We ran DFT (r2SCAN) on Ge1 Ni2 Ru2 Si1 (P4mm) and found that its formation energy is -0.3 eV atom⁻¹.

When ZrGeO4 (I41/a) is calculated with DFT (r2SCAN), the volume is 11 Å^3/atom. In experiments on it, the volume is 10.41 Å³/atom (diffraction).

We ran DFT (r2SCAN) on Cu2 Mg3 Si2 Zn1 (P3m1) and found that its theoretical bandgap is 0.0 eV.

When Al1 Na1 Se2 (C2/c) is calculated with HISS, the theoretical bandgap is 4.1 eV.

We ran hybrid DFT (HSE06) on Au1 Cu2 Sb1 Se4 (I-42m) and found that its largest normal-mode wavenumber at the simulation cell's Brillouin-zone center is 236.9 cm⁻¹.

When ε-InSe (P-6m2) (ε_[0001] = +2.4%, uniaxial) is calculated with r²SCAN+D3(BJ) (remark: without LO-TO splitting), the ω_max(Γ) is 228 cm⁻¹. Measurements on unstrained InSe (P-6m2) find a highest zone-centre phonon of 226 cm⁻¹ (Raman scattering).

We ran DFT (r2SCAN) on fluorite-type YH2 and found that its electrical resistivity at 300 K is 16 μΩ·cm.

We ran DFT (r2SCAN) on Ni2 Pt7 (P-31m) (at a pressure of 2.5 GPa) and found that its magnetic moment per atom is 0.4 μ_B/atom.